Simulation summary

rhombohedral AgSbTe2(11-20) slab, 8.6 Å film; PET-OMAD-S (machine-learned potential); surface formation energy 0.4 J/m²
orthorhombic HfTaSi (hafnium tantalum silicide) (space group Pnma), (010) facet, 3.6 Å film; optB88-vdW (remark: doubtful: it includes the strain energy of another functional's geometry); surface formation energy 2.6 J/m²
monoclinic Nb-W-Mo compound NbW2Mo3(100) slab (space group C2/m), 4.7 Å film; MACE-MPA-0 (machine-learned potential); surface formation energy 3.8 J/m²
zinc-blende ZnSe(110) slab, 8.1 Å film; HSE06@PBE; EA 3.7 eV [experiment: electron affinity = 4.12 eV ((110) face, photoemission ionisation energy minus band gap)]
orthorhombic Au-Ag-Sn compound Au2AgSn(001) slab (space group Cmcm), 9.9 Å film; r2SCAN+D3(BJ); work function 4.6 eV
Zn2Al3, (010) film, about 14 Å thick ({110} on the underlying cubic axes), with Sn for the outermost Al; PBE; density of states within about 0.2 eV of the Fermi energy 0.332 states/eV per atom
trigonal CaBe2As2 (calcium beryllium arsenide) (space group P-3m1), (11-20) facet, 5.8 Å film; PBEsol; ionisation energy 4.2 eV
PdAsSe, (110) film, about 9 Å thick; PBEsol; density of states within about 0.2 eV of the Fermi energy 0.437 states/eV per atom